Calculations on AlGa2N3 in P-3m1 with r2SCAN yield a theoretical energy band gap of 2.26 eV. Measurements on AlGa2N3 (alloy, P63mc) find a band gap of 4.09 eV (film, photoluminescence peak).
With PBE, we obtain for Ga2TaNbN4 in P-6m2 (P-6m2 order with 20% unlike pairs) a theoretical energy band gap of 0.00 eV.
With HSE06@PBE, we obtain for trigonal ordered Mg0.5Zn0.5O in P3m1 a theoretical energy band gap of 3.59 eV. As measured, Mg0.5Zn0.5O (alloy) has a band gap of 4.5 eV (film).
Calculations on trigonal ordered Sn0.375Si0.625 in P3m1 (cell parameters taken from Ge3Si5) with r2SCAN yield a theoretical energy band gap of 0.00 eV.
With PBE+D3(BJ), we obtain for monoclinic GaAl2B3N6 in Cm (uniaxial strain ε = -0.75% along [010]) a theoretical energy band gap of 1.41 eV.
Calculations on B1 AgCl ((110)-plane biaxial strain: +3%, cell clamped out of plane) with GW (G0W0@PBE) yield a theoretical energy band gap of 2.10 eV. Experiment gives unstrained AgCl (rock-salt, Fm-3m) a band gap of 3.2 eV (300 K, indirect).
Calculations on monoclinic AlB3N4 in C2/m (pressure: 6 GPa) with GFN1-xTB (tight binding) yield a theoretical energy band gap of 1.27 eV.
With TASK, we obtain for 4H-SiC (+1.5% (0001) biaxial strain) a theoretical energy band gap of 2.93 eV. Experimentally, unstrained SiC (4H, P63mc) has a band gap of 3.25 eV (300 K).
With HSE06@PBE, we obtain for cubic BAs a theoretical energy band gap of 1.83 eV. Experimentally, it has a band gap of 1.83 eV (zincblende, single crystal, UV-Vis transmission).
With PBEsol, we obtain for fluorite HfO2 a theoretical energy band gap of 3.77 eV. When HfO2 (phase not stated) is measured, the band gap is 5.9 eV.
With PBEsol, we obtain for SnSiO4 in C2 (-0.8% uniaxial strain along [010]) a theoretical energy band gap of 2.97 eV.
With r2SCAN, we obtain for orthorhombic Ta2WGe6 in C222 (cell parameters taken from V2WGe6) a theoretical energy band gap of 0.00 eV.